B-type Y2O3, P-for-O substitution (site 5 of 5), 1/18 substitution
functional: DFT (PBE)
theoretical largest gap near EF: 2.462 eV
theoretical electronic gap between occupied and empty levels: 0.263 eV
observed: undoped Y2O3 (Ia-3): band gap 5.6 eV (approximate)

ordered Mg0.5Zn0.5O in #65
functional: HSE06 hybrid DFT
theoretical largest gap near EF: 3.749 eV
theoretical electronic gap between occupied and empty levels: 3.749 eV
observed: Mg0.5Zn0.5O (alloy): band gap 4.5 eV (film, metastable solid solution)

rock-salt ZnO in Fm-3m, neutral H interstitial, 32-atom cell
functional: PBE+D3(BJ)
theoretical largest gap near EF: 0.565 eV
theoretical electronic gap between occupied and empty levels: 0.000 eV
observed: undoped ZnO (phase not stated): band gap 3.2 eV (probably optical gap)

HfSSe in #8, N-for-S substitution (site 1 of 3), 16.7% N substitution
functional: rev-vdW-DF2
theoretical largest gap near EF: 0.847 eV
theoretical electronic gap between occupied and empty levels: 0.000 eV

PbCsI3 in #140, S-for-I substitution (4-fold site), 16.7% S substitution
functional: HSE06 hybrid DFT
theoretical largest gap near EF: 1.383 eV
theoretical electronic gap between occupied and empty levels: 0.000 eV

SnSSe in #8, Bi-for-Sn substitution (next to 3 S and 3 Se), 8.33% Bi substitution
functional: r²SCAN+D3(BJ)
theoretical largest gap near EF: 0.696 eV
theoretical electronic gap between occupied and empty levels: 0.000 eV
observed: SnSSe (alloy, P-3m1): band gap 1.59 eV (nanostructure, diffuse reflectance)

MgCr2O4 in I41/amd, Ag substituting for Mg, 1 in 4
functional: DFT (PBEsol)
theoretical largest gap near EF: 1.337 eV
theoretical electronic gap between occupied and empty levels: 0.000 eV
observed: MgCr2O4 (Fd-3m): band gap 3.47 eV (nanostructure, UV-vis absorbance)

LiNbO3-type MgSiO3
functional: DFT (PBEsol)
theoretical largest gap near EF: 5.435 eV
theoretical electronic gap between occupied and empty levels: 5.435 eV
observed: MgSiO3 (enstatite, Pbca): band gap 8.8 eV (300 K, normal-incidence specular reflectance)

CdSbS2Cl in #62
functional: HSE06+D3(BJ)
theoretical largest gap near EF: 2.418 eV
theoretical electronic gap between occupied and empty levels: 2.418 eV

HfGe2SiO8 in Cmmm, N substituting for O (next to 2 Ge and 1 Hf), 12.5% N
functional: DFT (PBE)
theoretical largest gap near EF: 2.007 eV
theoretical electronic gap between occupied and empty levels: 0.201 eV

MgGeO3 in #8
functional: DFT (PBEsol)
theoretical largest gap near EF: 0.300 eV
theoretical electronic gap between occupied and empty levels: 0.300 eV
observed: MgGeO3 (Pbca): optical gap 5.68 eV (polycrystal, 295 K, diffuse reflectance)

SrSe in #139, La-for-Sr substitution, doped at 1 in 16, biaxially strained by +3% in the (001) plane
functional: DFT (PBEsol)
theoretical largest gap near EF: 1.970 eV
theoretical electronic gap between occupied and empty levels: 0.000 eV
observed: undoped SrSe (NaCl type, Fm-3m): band gap 3.81 eV (single crystal, 2 K, indirect, X conduction band to Gamma valence band)

rorisite (CaFCl) in P4/nmm, neutral Ca vacancy, 48-atom cell
functional: HSE06 hybrid DFT
theoretical largest gap near EF: 7.002 eV
theoretical electronic gap between occupied and empty levels: 0.117 eV
total spin magnetic moment of the cell: 2 Bohr magnetons
maximum spin magnetic moment on a single atom: 0.281 Bohr magnetons

AlGa5N6 in #156, Si-for-Ga substitution (site 2 of 5), 20% Si substitution
functional: HSE03
remark: doubtful
theoretical largest gap near EF: 2.487 eV
total spin magnetic moment of the cell: 0.120 Bohr magnetons
maximum spin magnetic moment on a single atom: 0.030 Bohr magnetons

monoclinic ZrO2, neutral missing O atom (4-fold site), supercell of 24 atoms
functional: PBE0@PBE
theoretical largest gap near EF: 3.200 eV
theoretical electronic gap between occupied and empty levels: 2.676 eV
observed: undoped ZrO2 (P21/c): band gap 5.5 eV

ordered Ge0.5Si0.5O2 in #5, Bi-for-Ge substitution, 1/6 substitution
functional: DFT (PBEsol)
theoretical largest gap near EF: 2.843 eV
theoretical electronic gap between occupied and empty levels: 0.362 eV